La6As2P3S in P-1, C substituting for P (site 2 of 2), 1 in 9 by r2SCAN => lattice constant a 4.284 Å, b 8.575 Å, c-axis lattice parameter 9.585 Å, doped-site bond distance d_avg, averaged over the 6 nearest neighbours 2.846 Å, relative change in volume per atom -1.205 %
Co2Al5 in P63/mmc, Cu substituting for Al (next to 6 Al and 6 Co), 1 in 20 by PBEsol => lattice constant a 7.568 Å, c-axis lattice parameter 7.545 Å, doped-site bond distance d_avg, averaged over the 12 nearest neighbours 2.527 Å, relative change in volume per atom -0.755 %
Ca3OSi in Imma, orthorhombic, Cd(Ca) (11-fold site), dopant: Cd, 16.7% by r2SCAN => lattice constant a 6.610 Å, b 9.510 Å, c-axis lattice parameter 6.610 Å, doped-site bond distance d_avg, averaged over the 2 nearest neighbours 2.631 Å, relative change in volume per atom 0.164 %
AlF6K2 in P-3m1, trigonal by r2SCAN => lattice constant a 5.590 Å, c-axis lattice parameter 4.554 Å, density ρ 2.953 g/cc, mean nearest-neighbour (NN) spacing 2.018 Å, smallest interatomic separation 1.799 Å
K3Ag3Os3I2Cl16 in P1, middle pair by PBEsol => lattice constant a 9.210 Å, b 9.523 Å, c-axis lattice parameter 9.380 Å, shortest I–I distance 3.939 Å
pyrite-type GeN2 in Pa-3, Ni substituting for N, 1 in 16 by r2SCAN => lattice constant a 4.770 Å, mean dopant–nearest-neighbour distance 1.740 Å, relative change in volume per atom 5.980 %
La2MgSi3Zn4 in C222, orthorhombic, Al(Si) (4-fold site), 1 out of 9 by PBEsol => lattice constant a 5.945 Å, b 5.950 Å, c-axis lattice parameter 10.63 Å, doped-site bond distance d_avg, averaged over the 4 nearest neighbours 2.610 Å, relative change in volume per atom 0.715 %
zincite (zinc oxide), P(Zn), 1 out of 24 by r2SCAN => lattice constant a 3.248 Å, c-axis lattice parameter 5.210 Å, doped-site bond distance d_avg, averaged over the 4 nearest neighbours 2.009 Å, relative change in volume per atom 1.095 %
CuHfKS3 in Cmcm, orthorhombic by r2SCAN => lattice constant a 3.725 Å, b 14.11 Å, c-axis lattice parameter 9.748 Å [measured: a = 3.7, c = 9.86 Å (X-ray photographs at room temperature, on the paper's own axes)]
Se4Ti3 in P63/m, hexagonal by r2SCAN => lattice constant a 9.891 Å, c-axis lattice parameter 3.581 Å
In3Se4 in R-3m, rhombohedral, P(Se) (3-fold site), 1 out of 16 by r2SCAN+D3(BJ) => lattice constant a 4.001 Å, c-axis lattice parameter 38.07 Å, doped-site bond distance d_avg, averaged over the 3 nearest neighbours 2.499 Å, relative change in volume per atom -0.267 %
Se3Sn2Sr in P-3m1, trigonal by PBEsol => lattice constant a 4.284 Å, c-axis lattice parameter 10.53 Å, density ρ 5.575 g/cc, mean nearest-neighbour (NN) spacing 3.021 Å, smallest interatomic separation 3.000 Å
SnTi17 in P6/mmm, hexagonal, near pair by r2SCAN => lattice constant a 9.170 Å, c-axis lattice parameter 8.475 Å, shortest Sn–Sn distance 2.959 Å
Bi2SbSe3 in P-3m1 by r2SCAN+D3(BJ) => lattice constant a 4.170 Å, c-axis lattice parameter 23.53 Å
MoNbS8V2 in Imm2, orthorhombic, Ti(V), 1 out of 4 by rVV10 => lattice constant a 3.284 Å, b 24.19 Å, c-axis lattice parameter 5.691 Å, doped-site bond distance d_avg, averaged over the 6 nearest neighbours 2.443 Å, relative change in volume per atom 1.133 %
Ca3Sn in P63/mmc, hexagonal by r2SCAN => lattice constant a 7.165 Å, c-axis lattice parameter 5.607 Å, density ρ 3.183 g/cc, mean nearest-neighbour (NN) spacing 3.442 Å, smallest interatomic separation 3.442 Å
AuNb7 in P4/mmm, tetragonal, Sc(Nb) (site 3 of 3), 1 out of 28 by r2SCAN => lattice constant a 6.540 Å, c-axis lattice parameter 3.365 Å, doped-site bond distance d_avg, averaged over the 14 nearest neighbours 3.074 Å, relative change in volume per atom 0.541 %
delafossite CoO2Pt, Au(Co), 1 out of 7 by r2SCAN => lattice constant a 2.873 Å, c-axis lattice parameter 17.93 Å, doped-site bond distance d_avg, averaged over the 6 nearest neighbours 2.121 Å, relative change in volume per atom 4.462 %
periclase (magnesium oxide), Ti(Mg), 1 out of 27 by r2SCAN => lattice constant a 4.214 Å, doped-site bond distance d_avg, averaged over the 6 nearest neighbours 2.160 Å, relative change in volume per atom 0.718 %
Ta2W2S7Te in P1 by r2SCAN+D3(BJ) => lattice constant a 3.235 Å, b 5.717 Å, c-axis lattice parameter 13.11 Å
CaGa6Pd4 in P-6m2, hexagonal by r2SCAN => lattice constant a 7.392 Å, c-axis lattice parameter 3.952 Å, density ρ 7.851 g/cc, mean nearest-neighbour (NN) spacing 2.616 Å, Pd–neighbour distance averaged over the 8 closest atoms 2.648 Å
MgO3Zn2 in P21/m, monoclinic by r2SCAN => lattice constant a 5.202 Å, b 3.009 Å, c-axis lattice parameter 7.361 Å
NbW7 in R-3m, rhombohedral by r2SCAN => lattice constant a 9.002 Å, c-axis lattice parameter 11.02 Å
AlCoMn2 in F-43m, cubic, Cd(Mn) (next to 4 Co and 4 Mn), 1 out of 16 by r2SCAN (remark: doubtful: the run may have ended in a false, metastable or unconverged electronic or spin state) => lattice constant a 5.925 Å, doped-site bond distance d_avg, averaged over the 8 nearest neighbours 2.612 Å, relative change in volume per atom 0.849 %